| crystal | symmetry | system | experiment | functional | remark | result |
|---|---|---|---|---|---|---|
| SnPbO₂ | - | 2D sheet | - | HSE06 hybrid DFT | doubtful: the step to a band edge, which was taken from another method's bands, may not hold here | ionization energy 6.35 eV |
| L12 Fe3Pt | Pm-3m | +2% biaxial strain in the (001) plane | - | DFT (PBE) | - | density 11.55 g/cc; mean NN distance 2.619 angstrom; minimum first-shell distance around Pt 2.619 angstrom; d_max from Pt to its first coordination shell 2.692 angstrom; (001) out-of-plane strain -3.633 % |
| Ba2BiNbO6 | P4/mmm | - | - | DFT (PBEsol) | - | density of electronic states g(E) within roughly 0.2 eV on either side of the Fermi level 0.126 states/eV per atom |
| Ta₂LiNaS₆ | R32, #155 | at 15 GPa | - | DFT (PBEsol) | - | calculated band gap E_g 0.00 eV |
| Hf2S3Se | P3m1 | - | - | PBE+D3(BJ) | - | E_f -1.60 eV/atom |
| rock-salt LiCl | Fm-3m | +4.5% biaxial strain in the (110) plane, other dimensions held | unstrained LiCl (Fm-3m): refractive index 1.662 (at 589.3 nm, immersion method); unstrained LiCl (NaCl structure, Fm-3m): electronic permittivity 2.75 (290 K) | r2SCAN meta-GGA | - | lowest zone-center optical phonon frequency (negative if imaginary) 87.55 cm-1; relative permittivity ε_r (electronic contribution, averaged over directions) 2.722; long-wavelength refractive index n_∞ averaged over polarisation directions 1.650 |
| B1 magnesium selenide | - | - | - | CHGNet 0.3.0 (machine-learned potential) | - | polycrystalline shear modulus in the Voigt-Reuss-Hill approximation 11.07 GPa; isotropic Young's modulus in the Voigt–Reuss–Hill (VRH) scheme 31.34 GPa; stiffness matrix element C11 126.6 GPa; stiffness matrix element C12 28.63 GPa; stiffness matrix element C44 1.14 GPa; Poisson's ratio (Hill) 0.415 |
| VCrBa₂S₆ | P3̄m1, #164 | constrained to the Ba₂TiVS₆ lattice | - | DFT (PBE) | - | magnetic moment 0.25 Bohr magnetons per atom |
| Sb₂FeGaO₆ | R3, #146 | (0001) biaxial strain, ε = -3% | - | WC | - | highest spin magnetic moment among all atomic sites 3.868 μB |
| cesium silver indium chloride double perovskite | - | -2% uniaxial strain parallel to [111] | - | mBJ | - | calculated direct gap E_g,dir 2.264 eV |
| Tl₂Ge₂Cl₃Br₃ | P4̄m2, #115 | at 1.5 GPa | - | DFT (PBEsol) | - | volumetric strain -4.405 % |
| LiBaBi | P-62m | +2% uniaxial strain along [0001], other dimensions held | - | PBE+D3(BJ) | - | calculated direct gap E_g,dir 0.557 eV |
| WRuO4 | P-421m | - | - | PET-MAD-S 1.6 (machine-learned potential) | - | bulk modulus K 239 GPa |
| antifluorite potassium hexachloroplatinate | - | - | - | PBE0@PBE | - | calculated direct gap E_g,dir 3.877 eV |
| CrRuO₄ | Pc, #7 | - | - | r2SCAN meta-GGA | - | magnetic moment 0.00 Bohr magnetons per atom |
| strontium zirconate | Imma, #74 | (001) biaxial strain, ε = -1.6% | unstrained SrZrO3 (Pnma): volume 13.79 Å³/atom (diffraction) | DFT (PBE) | - | volume 13.8 Å³/atom |